compound; space group; case; theory; remark; volume [Å³/atom]; lab value
ordered TiMoGe0.5Si0.5; P4mm; -; DFT-HSE06; -; 15; -
MoLa6S12; R-3; -; DFT-HSE06; -; 26; -
BaPtTe; P63/mmc; -; DFT-r2SCAN; -; 29; -
OsHfP; P-62m; -; DFT-r2SCAN; -; 15; -
Rb2VI3F; Immm; -; DFT-r2SCAN; -; 34; -
In3PtLa4; Pmm2; -; DFT-PBEsol; -; 30; -
InP; P-6m2; -; PET-OMAD-S (machine-learned potential); -; 21; InP (F-43m): volume = 25.27 Å³/atom (diffraction)
ZrSrSi2O7; C2; +1% biaxial strain parallel to (001); DFT-r2SCAN; -; 13; unstrained ZrSrSi2O7 (P21/c): volume = 13.28 Å³/atom (295 K, diffraction)
InAl2N3; P-3m1; -; DFT-r2SCAN; -; 10; -
ordered Sn0.5Ge2.5Pb; R3m; -; PET-MAD-S 1.6 (machine-learned potential); -; 29; -
Ti2NiAl3; R-3m; -; DFT-r2SCAN; -; 15; -
Hg7Se5Te2; R3m; -; Stillinger-Weber (force field); -; 30; -
GaPtZrLi; F-43m; -; DFT-PBEsol; -; 15; -
Ti; P6/mmm; -; EAM (force field); -; 18; Ti (P63/mmc): volume = 17.64 Å³/atom (diffraction)
MoP2; Cmc2_1; -1% biaxial strain parallel to (100); vdW-DF3-opt1; -; 14; -
AlGa2B2Sb5; Cm; -; MACE-MPA-0 (machine-learned potential); -; 25; -
Cu2MgSiTe3Se; Cm; -; MS0; -; 26; -
Pb2CaF6; Immm; -; AM05; -; 16; -
W3Ge5As; C2; -; DFT-HSE06; -; 15; -
SnSi2Ge3; Cm; +2% biaxial strain parallel to (001); GFN1-xTB (tight binding); -; 25; -
Bi2S3; P-421c; -; DFT-r2SCAN; -; 30; Bi2S3 (Pnma): volume = 25.11 Å³/atom (diffraction)
BaGeAs2O8; C2/m; -; r²SCAN+D3(BJ); -; 14; -
Al2CuRu3; P4/mmm; -; DFT-r2SCAN; -; 13; -
ordered Hf0.25Zr0.75C; Pm-3m; -; DFT (LDA); -; 12; -
LuAuSSe; R-3m; -; r²SCAN+D4; -; 22; -
Os6AlSi; P4/mmm; -; DFT-r2SCAN; -; 14; -
PdMn5; P4/mmm; -; DFT-PBEsol; doubtful; 12; -
WAl; P63/mmc; -; MACE-MPA-0 (machine-learned potential); -; 16; -
Zn2Pd2Ca; Fmmm; -; HSEsol; -; 18; -
NiPtTe4; C2/m; -; r²SCAN+D3(BJ); -; 24; -
CVMo; P2/m; -; DFT-r2SCAN; -; 12; -
Mo2BGa; P6_3/mmc; -; SG4; -; 13; -